crystal; symmetry; case; functional; remark; result; measured
Pb6TeO6F6; R-3, rhombohedral; -; HSE06 hybrid DFT; -; calculated lowest direct bandgap 4.09 eV; -
InP; -; -; HSE06+D3; -; V/N 25 Å³ per atom; volume = 25.03 Å³/atom (diffraction)
BeMgSi2C3 (0001); P6_3/mmc, hexagonal; -; r2SCAN meta-GGA; may be polar; surface energy per unit area 2.8 J m⁻²; -
AuSbS2; P3121; -; r2SCAN meta-GGA; -; B0 28 GPa; -
NiWO9P2; Pnma, orthorhombic; -; r2SCAN+U; -; minimum optical vibrational frequency 27 cm-1; -
Sn4Pd; Ccce, orthorhombic; -; r2SCAN meta-GGA; -; B0 65 GPa; bulk modulus = 89 GPa (powder)
BaBi3O4SeBr; P4/nmm; -; r2SCAN meta-GGA; -; "volumetric mass density 7.87 g/cm^3; energy relative to the most stable decomposition products 44 meV/atom; cohesive energy Ec 3.94 eV per atom"; -
Ca3YO4; Cmmm; -; r2SCAN meta-GGA; -; V/N 14 Å³ per atom; -
ZnCaSbH; R-3m, rhombohedral; -; r2SCAN meta-GGA; -; formation enthalpy -0.5 eV per atom; -
CoTaGe; F-43m, cubic; -; r2SCAN meta-GGA; -; net spin moment 0.0 μB/atom; -
NbSbO5; Cc, monoclinic; -; HSE06 hybrid DFT; -; net spin moment 0.0 μB/atom; -
Ga2MgGeN4; Pmn2_1, orthorhombic; -; r2SCAN meta-GGA; -; "Debye sound velocity 4.89 km/s; longitudinal sound velocity along the fastest direction 8.09 km/s; minimum acoustic velocity v_min over all propagation directions 4.07 km/s; polycrystalline acoustic impedance 40.7 MRayl; Cahill minimum thermal conductivity κ_min at 300 K 1.38 W/m-K"; -
ZrYONS; P-3m1, trigonal; temperature: 300; HSE06 hybrid DFT; -; "BTE-calculated κ_latt in the direction of easiest heat flow at 300 K (DFT-HSE06) 16.24 W/m-K; directionally averaged lattice thermal conductivity κL of the isotopically pure crystal at 300 K from the HSE06 phonon BTE 13.74 W/m-K; proportion of heat-carrying phonon scattering due to 4-phonon interactions at 300 K (Peierls-Boltzmann equation, HSE06 hybrid functional) 3.9 %; phonon MFP at 50% of cumulative κL at 300 K from the HSE06 Boltzmann transport equation 30.8 nm; BTE-calculated a-axis lattice thermal conductivity κL at T = 300 K at the HSE06 level 16.24 W/m-K; κL along b at 300 K (BTE, HSE06) 16.24 W/m-K"; -
Ga5Cu3La2; P4mm, tetragonal; -; r2SCAN meta-GGA; -; B0 88 GPa; -
MgAgAs-type NiLuSb (110); -; without spin polarization; r2SCAN meta-GGA; -; surface energy per unit area 1.5 J m⁻²; -
Li13I17; Fmm2, orthorhombic; -; HSE06 hybrid DFT; -; calculated bandgap energy 2.6 eV; -
CeC; Fm-3m; -; r2SCAN meta-GGA; -; V/N 18 Å³ per atom; -
TiTa2O7; C2/m; -; r2SCAN+U; -; net spin moment 0.0 μB/atom; -
ordered Zr0.5Ti0.5N; I4_1/amd, tetragonal; -; r2SCAN meta-GGA; -; V/N 11 Å³ per atom; -
SnIn4ZnRu2; P4_2/m, tetragonal; temperature: 600, bands: hse06, carriers: holes, doping: 19; perturbation theory (r2SCAN); -; high-frequency dielectric constant used as input to AMSET 22.4; -
W3B2; Immm, orthorhombic; -; DFT (PBEsol); -; "volumetric mass density 16.48 g/cm^3; energy relative to the most stable decomposition products 105 meV/atom; DOS at the Fermi level 0.37 per eV per atom"; -
γ-Mg2GeO4; -; wavelength: 589; HSE06 hybrid DFT; -; "HSE06 refractive index at 589 nm 1.74; birefringence Δn (λ = 589 nm, HSE06 bands) 0.000"; -
IrRhSc2; Fm-3m, cubic; -; r2SCAN meta-GGA; -; "modulus of rigidity (G) 69 GPa; Young's modulus E 182 GPa"; -
Sb2Te3 (100); C2/m, monoclinic; -; r2SCAN+rVV10; -; ionisation energy 5.0 eV; -
VCoO4; P4_3, tetragonal; -; Meep, on r2SCAN+U with the gap of HSE06; -; "wire-grid extinction ratio (ER) at λ = 365 nm 20.5 dB; wire-grid transmittance T at λ = 365 nm 69 %"; -
CrZrV2O6; R3; -; hybrid HSE06, at 300 K with vibrations; -; vibrationally corrected HSE06 volume V at T = 300 K 10.82 Å³ per atom; -
L12 GaFe3; Pm-3m, cubic; -; r2SCAN meta-GGA; -; "modulus of rigidity (G) 60 GPa; Young's modulus E 161 GPa"; -
Zn2Ag7Pd2Ru4Ge2Si; P4/mmm, tetragonal; spin-orbit: if heavy; r2SCAN meta-GGA; -; electrical resistivity of a square nanowire 8 nm wide at 300 K (r2SCAN, with any SOC correction) 16.5 uOhm cm; -
γ-SmB3O6; -; -; HSE06 hybrid DFT; 4f levels left out; calculated bandgap energy 7.2 eV; -
Ti3BeB6O16; R3m, rhombohedral; -; r2SCAN+U; -; V/N 8 Å³ per atom; -
Ba6ThO8; Fm-3m; -; r2SCAN meta-GGA; -; B0 72 GPa; -
Hf6Al6Ga6ScLa6Ca6SbO48 (100); P1, triclinic; -; r2SCAN meta-GGA; -; surface energy per unit area 1.4 J m⁻²; -